PBEsol with the coupling to phonons predicts that CdAgSr2 (space group Fm-3m) has an electronic heat capacity coefficient γ_el of 11.08 mJ/(mol K²).
r2SCAN+rVV10 gives Au2SrRbSb2 (space group P-3m1) an average volume per atom of 30.9 Å^3/atom.
r²SCAN gives FeHf2H2 (space group I4/mmm) a net magnetization of 0.00 μB/atom.
r2SCAN+rVV10 gives SnPb2I2Cl4 (space group R-3m) an E_f of -1.09 eV per atom.
r²SCAN gives Cs2Ba2CeO5 (space group C2) a theoretical density of 5.65 g/cm3 and a cohesive energy of 4.94 eV per atom.
a learned potential, quasi-harmonic to first order, on a structure that the potential relaxed and DFT didn't gives In6HoNa (space group P4/mmm) an average linear thermal expansion coefficient at 300 K (machine-learning potential) of 26.3 ppm/°C, a thermodynamic Grüneisen parameter at 300 K computed with a machine-learned interatomic potential of 2.19, a thermal pressure coefficient αK_T at 300 K (MLIP) of 3.69 MPa/K, an axial thermal expansivity along a at T = 300 K using a machine-learned force field of 24.9 ppm/°C, an α_b (300 K, MLIP) of 24.9 ppm/°C and a thermal expansion coefficient along the c axis at 300 K from a machine-learned potential of 29.1 ppm/°C.
HSE predicts that Nb4K5SbO15 (space group Cm) has a theoretical band gap E_g of 3.46 eV.
r²SCAN predicts that ErMg2 (space group P63/mmc) has an average volume per atom of 25.2 Å^3/atom. Measurements on ErMg2 (P63/mmc) find a volume of 25.20 Å³/atom (diffraction).